First-principles data

MnCuAs (space group Amm2) by DFT-r2SCAN (remark: the magnetic order is undecided) -> max. atomic moment 4.02 μB, μ_0M_s 0.39 T, modulus of the electron spin polarization P(EF) 68 %, min(E_non-FM) − EFM -185 meV per magnetic atom; vs measured: MnCuAs (Pnma): ordered moment = 4.3 μB (for Mn, give or take 0.2, at 6 K, by neutron diffraction, on a single crystal of Cu₀.₉₈Mn₀.₉₆As)